Calculated properties

Within PW91, A15 trivanadium silicide (space group #223) (at the lattice parameters of V3Co) is found to have a computed band gap Eg of 0.00 eV. As measured, unstrained V3Si (Pm-3n) has a band gap of 0 eV (a metal, no gap). rock-salt TiN (space group Fm-3m) (at 3 GPa) was studied in GGA-PBE, where its computed band gap Eg equals 0.00 eV. When TiN (rock-salt (B1), Fm-3m) at ambient pressure is measured, the band gap is 0 eV (a metal, no gap).